DFT results

With GLLB-SC, we obtain for As1 Cd2 P1 Se6 (R3) a m_e* of 0.21 m_0.
With DFT-r2SCAN, we obtain for In1 N3 Sc1 Y1(100) (C2/m) (9.8 Å film) a conduction band minimum below the vacuum level of 2.23 eV.
With r²SCANh, we obtain for a sheet of ZrSSe (Cm) (1 layer) (remark: doubtful) a conduction band minimum below the vacuum level of 5.05 eV.
With PBE+D3(BJ), we obtain for the (0001) surface of hcp Ag (P63/mmc) (7.0 Å film) (remark: doubtful) an electronic DOS in a window of about ±0.2 eV centered on the Fermi energy of 0.301 states/eV per atom.
With DFT-PBEsol, we obtain for Sn3Ge3P7N (P-6) (remark: doubtful: the cell and its end members may not have kept one structure) a ΔE_mix vs. P-6 Sn3Ge3N8 and P-6 Sn3Ge3P8 of -20.51 meV per atom.
Calculations on Ge1 Si1 Ti1 (Fdd2) with PET-MAD-S 1.6 (machine-learned potential) yield a V/N of 14.8 Å^3/atom.
Calculations on boron substituting for fluorine (BF) in F1 Li2 (P-3m1) (1 in 9) with DFT-PBE yield an electronic DOS in a window of about ±0.4 eV centered on the Fermi energy of 0.157 states/eV per atom.
Calculations on Cd1 In2 Se4(101) (I-42m) (10.4 Å film) with DFT-PBEsol yield a conduction band minimum below the vacuum level of 4.70 eV.
With RPBE+D3, we obtain for Al1 In1 O3 (R3c) a m_e* of 0.28 m_0.
With WC, we obtain for Co2FeAl (Fm-3m) a mean Fermi velocity ⟨v_F⟩ of 6.296 10⁵ m/s and a largest on-site spin moment of 2.693 μ_B. As measured, CoFe0.5Al0.5 (Pm-3m) has an ordered moment of 2.68 μB (film, 10 nm, for Fe, 300 K, XMCD sum rules).
With SevenNet-0 (machine-learned potential), we obtain for C4 Si3 Ta1(11-20) (P3m1) (4.7 Å film) a surface energy of 2.44 J/m².
Calculations on a sheet of Li3AuH4O4 (Cm) (1 layer) with PBE0@PBE (remark: doubtful) yield a conduction band minimum below the vacuum level of 1.99 eV.
With GFN1-xTB (tight binding), we obtain for As1 In3 P2 (Cm) a polycrystalline shear modulus in the Voigt-Reuss-Hill approximation of 21.18 GPa and a Young's modulus (Voigt–Reuss–Hill average) of 57.07 GPa.
With PET-OMat-S (machine-learned potential), we obtain for In3Al2PAs4 (Cm) a V/N of 26.3 Å^3/atom.
Calculations on Pd substituting for Co (next to 4 Si and 4 V) in Co3V2Si4 (P-3m1) (16.7% Pd) with DFT-PBE yield an electronic DOS in a window of about ±0.4 eV centered on the Fermi energy of 0.599 states/eV per atom.
With DFT-PBE, we obtain for Se1 Te1 Zr1 (R3m) (remark: doubtful: it includes the strain energy of another functional's geometry) a heat of formation of -0.99 eV atom⁻¹.
With DFT-PBE, we obtain for a neutral vacancy on the phosphorus sublattice (VP) (site 2 of 5) in Al2 Ga3 P5 (Cm) (30-atom cell, from the pure elements) (remark: doubtful: it includes the strain energy of another functional's geometry) a defect formation enthalpy ΔH_f of 3.82 eV.
With PET-MAD-S 1.6 (machine-learned potential), we obtain for a neutral vacancy on the lithium sublattice (VLi) in Ga1 Li1 Mg2 (Fm-3m) (32-atom cell, from the pure elements) a defect formation enthalpy ΔH_f of 0.02 eV.
Calculations on As substituting for S in W2SSeTe2 (P3m1) (1 in 4) with r²SCAN+rVV10 (remark: doubtful: the moment doesn't fit the electron count, so bands are partly filled on this k-mesh) yield a net spin magnetic moment per cell of 0.561 μ_B and a largest on-site spin moment of 0.072 μ_B.
With revPBE, we obtain for Li2 Nb1 O6 Ta1(11-20) (R-3) (10.4 Å film) (remark: doubtful: it includes the strain energy of another functional's geometry) a surface energy of 0.72 J/m².
Calculations on As2 Ga6 P3 Sb1 (Cm) with PBE+D3 yield a m_e* of 0.10 m_0.
Calculations on O8 Ta2 Ti1 V1 (Cm) with DFT-PBEsol yield a magnetization M of 0.21 μ_B/atom.
With DFT-PBE, we obtain for alpha-cristobalite GeO2(001) (P41212) (7.2 Å film) an ionization potential of 8.03 eV.
Calculations on the (010) surface of CoNiGeSi (Pmc21) (5.8 Å film) with DFT-r2SCAN (remark: doubtful: it includes the strain energy of another functional's geometry) yield a surface energy of 2.32 J/m².
Calculations on 3R-MoSe2 (R3m) with PBE+D3(BJ) yield a density ρ of 7.135 g/cm3, an avg. NN distance r_NN of 2.528 angstrom, a lattice parameter a of 3.284 angstrom, a lattice constant c of 18.98 angstrom and a mean Se–neighbor distance (3 nearest neighbors) of 2.528 angstrom. As measured, it has a = 3.292, c = 19.392 Å (3-layer polytype, powder). As measured, MoSe2 (hexagonal, P63/mmc) has a density of 6.9806 g/cm³ (single crystal).
Calculations on Ge1 Mo1 Si5 W2(010) (Cm) (4.6 Å film) with DFT-r2SCAN (remark: doubtful: it includes the strain energy of another functional's geometry) yield a surface energy of 2.15 J/m².
With DFT-PBE, we obtain for a neutral vacancy on the nitrogen sublattice (VN) in Ga2 N1 P1 (P3m1) (36-atom cell) an electronic DOS in a window of about ±0.4 eV centered on the Fermi energy of 0.141 states/eV per atom.
Calculations on a neutral vacancy on the tin sublattice (VSn) in Ge3 Si2 Sn1 (P3m1) (24-atom cell) with DFT-r2SCAN yield an electronic DOS in a window of about ±0.4 eV centered on the Fermi energy of 0.221 states/eV per atom.
Calculations on zinc-blende ZnS(110) (15.1 Å film) with DFT-PBEsol yield an ionization potential of 6.03 eV. Measurements on the (110) surface of ZnS (F-43m) find an ionisation energy of 7.5 eV ((110) face, photoemission).
With DFT-PBEsol, we obtain for Ba2 Ca1 O12 Pb1 Ti4 (I4mm) (remark: doubtful) a hole conductivity effective mass (directional harmonic mean) of 1.623 m_0.
Calculations on PtNiSi2 (Pmn21) with DFT-PBE yield a lattice parameter a of 3.498 angstrom, a unit-cell parameter b of 5.422 angstrom, a lattice constant c of 5.856 angstrom, a density ρ of 9.268 g/cm3, an avg. NN distance r_NN of 2.367 angstrom and a smallest interatomic separation of 2.364 angstrom.
Calculations on a neutral manganese antisite on the nickel site (MnNi) in Al1 Mn3 Ni4 (Im-3m) (32-atom cell, from the pure elements) with DFT-r2SCAN (remark: doubtful: it includes the strain energy of another functional's geometry) yield a defect formation enthalpy ΔH_f of 1.63 eV.